Hf3Sr4O10 [I4/mmm, No. 139] was studied in DFT (r2SCAN), where its V/N equals 14.4 Å3/atom.

Cs3H2F [Fmmm, No. 69] was studied in M06-SX, where its computed electronic band gap equals 3.62 eV.

When PbSnO3 (Fd-3m) at ambient pressure is measured, the volume is 15.39 Å³/atom (diffraction). Within DFT (r2SCAN), lead metastannate [R-3, No. 148] (pressure: 10 GPa) is found to have a V/N of 14.5 Å3/atom.

Within PET-OMat-S (machine-learned potential), Sn2In3PtSr3 [P-62m, No. 189] is found to have a stiffness matrix element C44 of 32.56 GPa, a Poisson's ratio (Voigt–Reuss–Hill average) of 0.287, an aggregate compressional wave velocity V_P of 3.256 km s⁻¹, a S-wave velocity of the polycrystalline material of 1.781 km s⁻¹ and a θ_D from elastic constants of 193.3 K.

Within r2SCAN+SOC, ScCsS2 [P63/mmc, No. 194] (pressure: 1 GPa) is found to have an electron effective mass of 0.56 mₑ.

MoW5N6 [P3m1, No. 156] (+1% biaxial strain parallel to (0001)) was studied in DFT (r2SCAN), where its ε_zz (z normal to the (0001) plane) equals -0.702 %.

RhBaO6Br [P312, No. 149] (lattice fixed to that of BaRhO6I) was studied in DFT (r2SCAN), where its Voigt–Reuss–Hill shear modulus equals 41.37 GPa, its VRH Young's modulus equals 105.6 GPa, its stiffness matrix element C11 equals 173.6 GPa, its stiffness matrix element C12 equals 68.12 GPa, its stiffness matrix element C13 equals 35.44 GPa and its stiffness matrix element C33 equals 111.4 GPa.

Within WC, simple cubic barium bismuth oxide is found to have a DOS within ~0.2 eV of E_F of 0.165 states/eV per atom.

Within DFT-PBEsol, AlRuMg [Amm2, No. 38] (lattice fixed to that of MgRuGa) is found to have a DOS within ~0.2 eV of E_F of 0.374 states/eV per atom.

Within DFT (r2SCAN), CuNiLa2Si4 [Amm2, No. 38] is found to have a unit cell dimension a of 4.101 angstrom, a length of lattice vector b of 4.250 angstrom, a unit-cell parameter c of 16.81 angstrom, a mass density of 5.809 g/cm^3, a mean nearest-neighbour (NN) spacing of 2.555 angstrom and a min. Cu–1NN distance of 2.383 angstrom.

HfHgN2 [P3m1, No. 156] was studied in DFT (LDA), where its softest optical mode frequency at q = 0 (negative if unstable) equals -65.77 cm^-1.

BiScNa2Se2S2 [P2/m, No. 10] (+0.5% biaxial strain parallel to (001)) was studied in DFT-PBEsol, where its computed minimum direct energy gap equals 1.779 eV.